Simulation summary

1. RbCu15ZnBe7Ge8Te32 (#1): HSEsol calculated electronic band gap 0.55 eV
2. Lu6YO9(OH)3 (#174): HSE06 calculated smallest direct band-gap energy Eg,dir 4.68 eV
3. SmTiO2N (#31): r2SCAN bulk modulus B 196 GPa
4. Mg8(TeO4)(SO4)7 (Cmm2): PBEsol mean atomic volume 11.4 Å^3/atom
5. perovskite strontium chromite: r2SCAN elongation of the equilibrium morphology 1, flatness of the equilibrium crystal habit 1, fractional area of the dominant set of symmetry-equivalent faces on the Wulff polyhedron 100 %, average surface energy γ_avg of the Wulff particle 0.76 J m-2, formation energy at a particle size of 5 nm -2.611 eV/atom, sphericity of the Wulff shape 0.95
6. hematite (diiron trioxide), (10-14)-oriented surface: r2SCAN+U surface energy γ 1.53 J m-2 [observed: Fe2O3 (haematite, R-3c): mean surface energy = 1.357 J/m² (surface free energy in vacuo)]
7. ZrSnS3 (#148): r2SCAN+rVV10 mean atomic volume 24.2 Å^3/atom [observed: ZrSnS3 (Pnma): volume = 23.63 Å³/atom (295 K, diffraction)]
8. Sr3Se2Br2 (#166): HSE06 calculated smallest direct band-gap energy Eg,dir 4.35 eV
9. Cu3Al2IrO6 (#12): r2SCAN+U crystal density 6.97 g/cc, energy relative to competing phases 56 meV per atom
10. RbThTi2O6 (#221), (2 1 0)-oriented surface: r2SCAN (remark: perhaps lowered by a distortion) surface energy γ 1.00 J m-2
11. Ta3Nb2S2 (#139): r2SCAN mean atomic volume 17.4 Å^3/atom
12. HfTa2Co2CuInSn2 (#44), (0 2 1)-oriented surface, spin-unpolarized: r2SCAN (remark: may be polar) surface energy γ 2.19 J m-2
13. Ni2Cu4InSb (#115): r2SCAN+rVV10 crystal density 9.49 g/cc, energy relative to competing phases 127 meV per atom, cohesive energy Ec 3.98 eV/atom, electronic density of states at the Fermi level N(EF) 0.36 per eV per atom
14. Zr32N43 (#12): r2SCAN (remark: the magnetic order is undecided) magnetic moment 0.01 Bohr magnetons per atom
15. Cu23O12 (P222): r2SCAN+U+rVV10 (remark: the magnetic order is undecided) magnetic moment 0.03 Bohr magnetons per atom
16. LiCoP2O7 (P21): r2SCAN+U modulus of elasticity in shear 46 GPa, modulus of elasticity 113 GPa
17. TbLuBr3 (#12): r2SCAN+rVV10 mean atomic volume 28.5 Å^3/atom
18. LiCa2Mg12Ni4AlO20 (#8): r2SCAN+U+rVV10 crystal density 4.21 g/cc, energy relative to competing phases 63 meV per atom
19. K2ZnZrSe4 (#12): r2SCAN+rVV10 crystal density 4.38 g/cc, cohesive energy Ec 3.92 eV/atom
20. gamma-GaSe (R3m): r2SCAN+rVV10 magnetic moment 0.00 Bohr magnetons per atom
21. HgTiTe2 (#194): r2SCAN (remark: with spin-orbit coupling) energy relative to competing phases 41 meV per atom
22. Zr3C2 (#70): r2SCAN formation energy from the elements -0.89 eV/atom
23. Ni2Pd4AgAu3 (#51): r2SCAN+rVV10 formation energy from the elements -0.06 eV/atom
24. CsCl-type LaZn, (2 1 0)-oriented surface: r2SCAN (remark: perhaps lowered by a distortion) surface energy γ 1.02 J m-2